Computed values

Calculations on a freestanding sheet of CoC₄N₂H₄Cl₂ with r²SCAN yield a largest spin moment on one atom of 2.618 μB.

Calculations on tetragonal Ru₂GaP (P4/mmm) with PBEsol yield a density of states within about 0.4 eV of the Fermi level of 0.269 states/eV per atom.

Calculations on Rh_Pt (site 1 of 2) in monoclinic TiSnPt₂S₈ (P2/m) (substituted fraction x = 1/4) with rev-vdW-DF2 yield a computed gap between filled and empty levels of 0.000 eV.

With QSGW, we obtain for Te_S in wurtzite ZnS (P6₃mc) (with 25% tellurium) a computed widest gap near the Fermi level of 1.919 eV and a computed gap between filled and empty levels of 1.919 eV. As measured, undoped ZnS (2H, P63mc) has a band gap of 3.91 eV (2 K, gap at Gamma).

Calculations on Cu_Au in B11 TiAu (P4/nmm) (substituted fraction x = 1/16) with HSE06 yield a density of states within about 0.4 eV of the Fermi level of 0.386 states/eV per atom.

With r2SCAN+D3(BJ)-ATM, we obtain for a (010)-oriented orthorhombic TiMoAl₂ surface (Imm2) (10.5 Å thick film) a surface energy of 2.21 J/m².

Calculations on CoCrO4 (Cmcm) with MACE-MPA-0 (machine-learned potential) yield a volume of 12.7 Å³ per atom. Experimentally, it has a volume of 11.92 Å³/atom (diffraction).

Calculations on Na_Ta (site 2 of 2) in 4Hb-TaSe₂ (with 6.25% sodium) with HSE06+D3(BJ) (remark: doubtful: the cells may differ in a second way, such as a distortion that only some of them made, so their differences needn't come from the stated change) yield a density of states within about 0.4 eV of the Fermi level of 0.365 states/eV per atom.

Calculations on a sheet of Ta2W2O11 (R-3m) (2 layers) with PBEsol yield an ionization energy of 8.86 eV.

With vdW-DF, we obtain for Si_As in monoclinic InAsS (P2₁/m) (substituted fraction x = 1/8) (remark: doubtful: it includes the strain energy of another functional's geometry) a substitution energy of 0.51 eV.

Calculations on BaAuO2 (C2/m) with r²SCAN yield a volume of 23.3 Å³ per atom.

With PBEsol, we obtain for monoclinic BaYCuSe₃ (P2₁/m) (remark: doubtful) a hole mass (harmonic mean over directions) of 0.735 m_e.